lime (CaO), ε_[110] = +0.8%, uniaxial by DFT-HSE06 → calculated electronic band gap 5.3 eV; vs observed: unstrained CaO (Fm-3m): band gap = 6.9 eV (direct, optical)
W2MoSi (P42/mmc) by DFT-PBEsol → calculated electronic band gap 0.0 eV
Cu₂MgSiS₂Te₂ (C2, No. 5) by DFT-HSE06 → calculated electronic band gap 2.2 eV
ordered Ta₀.₅Nb₀.₅Pt (C2/m, No. 12), (001) plane strained biaxially by +2.4% by DFT-HSE06 → calculated electronic band gap 0.0 eV
Ag₄PdCa (F4̄3m, No. 216), (111) plane strained biaxially by -1% by SCAN+rVV10 → calculated electronic band gap 0.0 eV
ordered MgTe₀.₂₅Se₀.₇₅ (Pm3̄m, No. 221) by DFT-PBEsol → calculated electronic band gap 1.2 eV
Ga₂InN₂As (P3m1, No. 156), (101̄0) plane strained biaxially by +2.4% by DFT-r2SCAN → calculated electronic band gap 0.0 eV
PtAg (P63/mmc) by DFT-HSE06 → calculated electronic band gap 0.0 eV
Ti₃C₂Ge MAX phase by HSE12 → calculated electronic band gap 0.0 eV; vs observed: band gap = 0 eV (MAX phase, a metal, no gap)
Li₂NaKSe₂ (P4mm, No. 99), keeping the KNaLi₂S₂ lattice by DD-r2SCANH → calculated electronic band gap 4.4 eV
ordered Ga₀.₂₅Al₀.₇₅N (C2/m, No. 12) by HSE12 → calculated electronic band gap 5.1 eV; vs observed: Ga0.25Al0.75N (alloy, wurtzite, P63mc): band gap = 5.25 eV (film, 300 K, deep-UV photoluminescence)
CdMg2O3 (P-3m1) by DD-r2SCANH → calculated electronic band gap 4.6 eV
Cs₂BrClF₂ (I4mm, No. 107) by DFT-PBEsol → calculated electronic band gap 2.9 eV
ZnCu₂SiS₂Se₂ (Fmm2, No. 42) by OFR2 → calculated electronic band gap 0.9 eV
Al₂Sc₆O (Fm3̄m, No. 225) by DFT-HSE06 → calculated electronic band gap 0.0 eV
GaMnV (I4mm, No. 107), ε_[001] = +1.5%, uniaxial by DFT-HSE06 → calculated electronic band gap 0.0 eV